{"compound": "Sc2AuCu", "space_group": "Fm-3m", "method": "DFT (r2SCAN)", "lowest optical phonon at the zone centre (negative if imaginary) [cm⁻¹]": 57.26}
{"compound": "Sc-Pd-Ag compound Sc4PdAg3", "space_group": "P4/mmm", "method": "DFT-PBEsol", "calculated band gap [eV]": 0.00}
{"compound": "magnesium nickel oxide (MgNiO2)", "space_group": "Pmmm", "system": "-4.5% strain along the [001] axis, no transverse cell relaxation", "method": "AM05", "magnetic moment [μB per atom]": 0.00}
{"compound": "PbSiS4", "space_group": "I-4", "method": "hybrid DFT (HSE06)", "calculated band gap [eV]": 2.10}
{"compound": "Y-Hf-Rh compound YHf2Rh3", "space_group": "P4/mmm", "method": "PET-OMAD-S (machine-learned potential)", "formation energy [eV per atom]": -0.87}
{"compound": "Zn2CdS2Se", "space_group": "Cmc2_1", "method": "PET-OMAD-S (machine-learned potential)", "mean lattice thermal conductivity at 300 K [W/(m K)]": 8.179, "mean lattice thermal conductivity at 300 K with a single isotope of each element [W/(m K)]": 8.472}
{"compound": "HgAg2GeSSe3", "space_group": "Cm", "system": "(001) biaxial strain, ε_∥ = +1%, ε_⊥ = 0", "method": "DFT (r2SCAN)", "calculated smallest direct gap [eV]": 0.145}
{"compound": "copper manganese selenide (Cu4MnSe4)", "space_group": "I-42m", "system": "at a pressure of 16 GPa", "method": "PBEsol+DMFT", "largest lasting moment of a d shell in the paramagnet [μB]": 3.418, "largest instantaneous moment of a d shell [μB]": 3.628}
{"compound": "BiCdCaK2Sb", "space_group": "I2_12_12_1", "method": "HISS", "bulk modulus [GPa]": 22}
{"compound": "Nb2Ag", "space_group": "P4/nmm", "method": "rev-vdW-DF2", "density of states within about 0.4 eV of the Fermi level [states/eV per atom]": 0.875}
{"compound": "ordered Ga0.25Al0.75P0.5Sb0.5", "space_group": "P-4m2", "method": "DFT-PBEsol", "remark": "doubtful", "static dielectric constant": 13.4}
{"compound": "NbMoGe2Si2", "space_group": "Amm2", "method": "hybrid DFT (HSE06)", "formation energy [eV per atom]": -0.35}
{"compound": "ZrMo2VSi4", "space_group": "Pmm2", "method": "DFT (r2SCAN)", "density of states within about 0.2 eV of the Fermi level [states/eV per atom]": 0.568}
{"compound": "ordered SrS0.25Se0.75", "space_group": "Pmmm", "method": "WC", "hole mass (harmonic mean over directions) [m_e]": 0.412}
{"compound": "alpha-GaCuO2", "system": "at a pressure of 10 GPa", "method": "r²SCANh", "calculated band gap [eV]": 2.39, "measured": "GaCuO2 (R-3m) at ambient pressure: band gap = 2.55 eV (powder, optical absorption)"}
{"compound": "potassium mercury indium bromide (KHgInBr6)", "space_group": "P312", "method": "PET-OMat-S+D3(BJ) (machine-learned potential)", "elastic constant C44 [GPa]": 5.76, "Poisson's ratio (Hill average)": 0.382, "longitudinal speed of sound in a polycrystal [km/s]": 2.225, "transverse speed of sound in a polycrystal [km/s]": 0.973, "elastic Debye temperature [K]": 100.9}
{"compound": "Al2CS", "space_group": "P-4m2", "system": "at a pressure of 6 GPa", "method": "DFT (r2SCAN)", "volume [Å³ per atom]": 14.5}
{"compound": "Pb3CdSe3Te", "space_group": "R3m", "method": "DFT-PBEsol", "electron effective mass [electron masses]": 0.22}
{"compound": "Zr2Si", "space_group": "I4/mcm", "method": "LDA (VWN)", "density of states within about 0.4 eV of the Fermi level [states/eV per atom]": 0.608}
{"compound": "GeO2", "space_group": "Fddd", "method": "DFT (r2SCAN)", "volume [Å³ per atom]": 10.4, "measured": "GeO2 (P42/mnm): volume = 9.20 Å³/atom (diffraction)"}
{"compound": "ordered MgSn0.5Ge0.5N2", "space_group": "Pmn2_1", "method": "mBJ", "calculated smallest direct gap [eV]": 2.719}
{"compound": "Ti-Cr-Ru-Ir compound TiCrRu5Ir", "space_group": "Amm2", "system": "at a pressure of 16 GPa", "method": "PBEsol+DMFT", "calculated band gap [eV]": 0.00}
{"compound": "Ga2ZnS2Te2", "space_group": "P1", "method": "hybrid DFT (HSE06)", "calculated band gap [eV]": 2.30}
{"compound": "RbAsCl3F", "space_group": "P1", "method": "DFT-PBEsol", "calculated smallest direct gap [eV]": 3.697}
{"compound": "Sr-Ru-Ga compound Sr2RuGa", "space_group": "R3m", "method": "hybrid DFT (HSE06)", "calculated band gap [eV]": 0.00}
{"compound": "Hf5Hg", "space_group": "P4/mmm", "method": "TM", "formation energy [eV per atom]": -0.05}
{"compound": "Zn3InGaS6", "space_group": "R3m", "method": "hybrid DFT (HSE06)", "electron effective mass [electron masses]": 0.25}
{"compound": "lithium telluride (Li3Te2)", "space_group": "P4mm", "method": "HSEsol+SOC", "density of states within about 0.2 eV of the Fermi level [states/eV per atom]": 0.286}
{"compound": "barium niobium oxide (BaNbO3)", "space_group": "Cmmm", "system": "lattice fixed to that of SrNbO3", "method": "TM", "density of states within about 0.4 eV of the Fermi level [states/eV per atom]": 0.239}
{"compound": "Hg2MgSeTe2", "space_group": "P3m1", "method": "PET-OMat-S (machine-learned potential)", "formation energy [eV per atom]": -0.40}
{"compound": "Ag-In compound Ag2In", "space_group": "C2/c", "method": "BLYP", "remark": "doubtful: it includes the strain energy of another functional's geometry", "formation energy [eV per atom]": 0.08}
{"compound": "PtLaAsO6", "space_group": "P312", "method": "OFR2", "calculated band gap [eV]": 2.46}